Task: estimate the r2SCAN result for Sn on the Pd site (site 1 of 4) in keithconnite (Pd₂₀Te₇) (substituted fraction x = 1/20).
Answer: lattice parameter along the a axis 12.14 Å, lattice constant c 11.28 Å, average of the 10 shortest interatomic distances from the doping site 2.850 Å and relative change in mean atomic volume 3.230 %

Q: What does PBEsol give for cubic intermetallic Mn₂RuSn in F-43m (remark: doubtful)?
A: The lattice parameter along the a axis is 6.071 Å, the crystallographic density D_x is 9.784 g/cm³, the avg. NN distance r_NN is 2.629 Å and the minimum interatomic distance is 2.629 Å.

Task: estimate the HSE06+D3 result for ScBi2SbTe6 in Pm.
Answer: lattice parameter along the a axis 7.451 Å, cell length b 4.268 Å, lattice constant c 10.71 Å, crystallographic density D_x 6.775 g/cm³, avg. NN distance r_NN 2.952 Å and β (conventional cell) 103.5 deg

Task: estimate the PBEsol result for rhombohedral intermetallic Pt₂AgSn₄ in R-3m.
Answer: lattice parameter along the a axis 4.383 Å and lattice constant c 27.52 Å

Q: What does PBEsol give for Pb substituting for Ga (12-fold site) in ZrMnGa5 in P4/mmm (1 in 20)?
A: The lattice parameter along the a axis is 4.130 Å, the lattice constant c is 6.715 Å, the average of the 12 shortest interatomic distances from the doping site is 3.014 Å and the relative change in mean atomic volume is 2.515 %.

Task: estimate the r2SCAN result for monoclinic ordered HfTa₁.₅Nb₁.₅C₄ in C2/m.
Answer: lattice parameter along the a axis 11.04 Å, cell length b 6.372 Å and lattice constant c 6.387 Å

Task: estimate the r2SCAN result for vanadium on the Ru site in FeSi-type RuSi (substituted fraction x = 1/16).
Answer: lattice parameter along the a axis 4.706 Å, average of the 13 shortest interatomic distances from the doping site 2.690 Å and relative change in mean atomic volume 0.057 %

Task: estimate the r2SCAN result for P on the C site (4-fold site) in rhombohedral Al₆C₃N₂ in R-3m (substituted fraction x = 1/12).
Answer: lattice parameter along the a axis 3.291 Å, lattice constant c 40.46 Å, average of the 4 shortest interatomic distances from the doping site 2.190 Å and relative change in mean atomic volume 2.647 %

Q: What does r2SCAN give for Na on the Zr site in tetragonal barium zirconium oxide (BaZrO₃) in I4/mcm (substituted fraction x = 1/8)?
A: The lattice parameter along the a axis is 5.960 Å, the lattice constant c is 8.465 Å, the average of the 6 shortest interatomic distances from the doping site is 2.226 Å and the relative change in mean atomic volume is 1.141 %.

Q: What does r2SCAN give for Zr substituting for Sc in CaMgScIn in F-43m (1 in 8)?
A: The lattice parameter along the a axis is 7.388 Å, the average of the 8 shortest interatomic distances from the doping site is 3.179 Å and the relative change in mean atomic volume is -0.353 %.

Q: What does r2SCAN give for tetragonal In₆As₅Sb in P-4m2?
A: The lattice parameter along the a axis is 4.378 Å and the lattice constant c is 18.52 Å.

Task: estimate the r2SCAN+D3(BJ) result for Pb substituting for In (site 1 of 2) in In3Te4 in R-3m (1 in 12).
Answer: lattice parameter along the a axis 4.296 Å, lattice constant c 41.10 Å, average of the 6 shortest interatomic distances from the doping site 3.135 Å and relative change in mean atomic volume 1.147 %

Task: estimate the r2SCAN result for tetragonal calcium niobium nickel arsenide (Ca₂NbNi₃As₄) in P-4m2.
Answer: lattice parameter along the a axis 4.129 Å and lattice constant c 10.11 Å

Task: estimate the r2SCAN result for Cu on the Ir site (site 1 of 3) in orthorhombic lanthanum titanium iridium germanide (La₂TiIr₄Ge₃) in C222 (substituted fraction x = 1/12).
Answer: lattice parameter along the a axis 5.912 Å, cell length b 5.935 Å, lattice constant c 10.71 Å, average of the 4 shortest interatomic distances from the doping site 2.482 Å and relative change in mean atomic volume -0.094 %

Q: What does r2SCAN give for Fe on the Al site (5-fold site) in orthorhombic ordered LaPd₂In₀.₅Al₁.₅ in C222 (substituted fraction x = 1/9)?
A: The lattice parameter along the a axis is 6.315 Å, the cell length b is 6.332 Å, the lattice constant c is 10.22 Å, the average of the 5 shortest interatomic distances from the doping site is 2.535 Å and the relative change in mean atomic volume is -0.292 %.

Q: What does r2SCAN give for Hg substituting for Li in Na2Li2RuO4 in C2/m (1 in 6) (remark: not the ground state)?
A: The lattice parameter along the a axis is 10.85 Å, the cell length b is 3.121 Å, the lattice constant c is 7.575 Å and the relative change in mean atomic volume is 6.119 %.

Task: estimate the PBEsol result for Ru substituting for Fe (site 1 of 2) in Fe2Co3 in P-6m2 (25% Ru) (remark: doubtful).
Answer: lattice parameter along the a axis 2.496 Å, lattice constant c 19.70 Å, average of the 12 shortest interatomic distances from the doping site 2.504 Å and relative change in mean atomic volume 4.428 %

Q: What does r2SCAN give for Ru on the Ir site (6-fold site) in monoclinic iridium nickel silicide (Ir₃Ni₅Si₈) in Cm (substituted fraction x = 1/6)?
A: The lattice parameter along the a axis is 11.77 Å, the cell length b is 6.642 Å, the lattice constant c is 5.261 Å, the average of the 6 shortest interatomic distances from the doping site is 2.391 Å and the relative change in mean atomic volume is -0.277 %.

Q: What does r2SCAN give for monoclinic titanium telluride (Ti₅Te₈) in C2/m?
A: The lattice parameter along the a axis is 12.81 Å, the cell length b is 7.835 Å and the lattice constant c is 9.274 Å.

Task: estimate the r2SCAN result for orthorhombic intermetallic Ta₁₂Ag₂Ir₁₃ in Fmm2 (middle pair).
Answer: lattice parameter along the a axis 11.89 Å, cell length b 12.12 Å, lattice constant c 11.96 Å and shortest Ag–Ag distance 4.007 Å

Q: What does r2SCAN give for Mo substituting for Nb in NbCo5 in F-43m (1 in 4) (remark: doubtful)?
A: The lattice parameter along the a axis is 6.584 Å, the average of the 16 shortest interatomic distances from the doping site is 2.742 Å and the relative change in mean atomic volume is -0.735 %.

Task: estimate the PBEsol result for monoclinic intermetallic Au₅Ag₄In₆ in Cm.
Answer: lattice parameter along the a axis 7.737 Å, cell length b 4.455 Å and lattice constant c 19.25 Å

Q: What does r2SCAN give for trigonal magnesium copper arsenide (MgCuAs) in P3m1?
A: The lattice parameter along the a axis is 4.122 Å, the lattice constant c is 7.206 Å, the crystallographic density D_x is 5.099 g/cm³, the avg. NN distance r_NN is 2.526 Å and the minimum interatomic distance is 2.445 Å.

Q: What does r2SCAN give for tetragonal intermetallic MnPd₉Ga₂ in P4/mmm (remark: not the ground state)?
A: The lattice parameter along the a axis is 3.916 Å and the lattice constant c is 11.50 Å.

Q: What does r2SCAN give for tetragonal Cu₂Te₂O₅Cl₂ in P-4 (remark: not the ground state)?
A: The lattice parameter along the a axis is 7.693 Å and the lattice constant c is 6.323 Å.
Experimentally, it has a = 7.591, c = 6.318 Å (25 K, Rietveld refinement of powder neutron diffraction).

Q: What does r2SCAN+D3(BJ) give for Sr on the Ta site (site 1 of 2) in 6R-TaSe₂ in R3m (substituted fraction x = 1/8)?
A: The lattice parameter along the a axis is 3.574 Å, the lattice constant c is 37.66 Å, the average of the 6 shortest interatomic distances from the doping site is 2.802 Å and the relative change in mean atomic volume is 5.795 %.

Q: What does r2SCAN give for Sb on the As site (next to 1 Al and 3 Ga) in monoclinic Ga₃Al₃P₄As₂ in Pm (substituted fraction x = 1/4)?
A: The lattice parameter along the a axis is 6.830 Å, the cell length b is 3.944 Å, the lattice constant c is 9.641 Å, the average of the 4 shortest interatomic distances from the doping site is 2.561 Å and the relative change in mean atomic volume is 2.146 %.

Q: What does HSE06 give for monoclinic cesium silver sulfide (CsAgS₃) in C2/c?
A: The lattice parameter along the a axis is 6.220 Å, the cell length b is 13.77 Å, the lattice constant c is 7.733 Å, the crystallographic density D_x is 3.630 g/cm³, the avg. NN distance r_NN is 2.428 Å and the β (conventional cell) is 111.4 deg.

Q: What does HSE06+D3 give for monoclinic MnS₆F₂ in C2/m (remark: not the ground state)?
A: The lattice parameter along the a axis is 9.016 Å, the cell length b is 10.95 Å, the lattice constant c is 3.544 Å, the crystallographic density D_x is 2.708 g/cm³, the avg. NN distance r_NN is 2.079 Å and the β (conventional cell) is 90.20 deg.

Q: What does r2SCAN give for ZrWN in P4/nmm?
A: The lattice parameter along the a axis is 3.010 Å and the lattice constant c is 9.585 Å.

Task: estimate the HSE06 result for orthorhombic magnesium scandium gallium sulfide (MgScGaS₄) in Imma.
Answer: lattice parameter along the a axis 7.335 Å, cell length b 7.370 Å and lattice constant c 10.42 Å

Task: estimate the r2SCAN result for orthorhombic strontium iridium germanide (Sr₂IrGe) in Amm2.
Answer: lattice parameter along the a axis 4.353 Å, cell length b 4.781 Å, lattice constant c 10.82 Å, crystallographic density D_x 6.490 g/cm³, avg. NN distance r_NN 2.791 Å and minimum interatomic distance 2.411 Å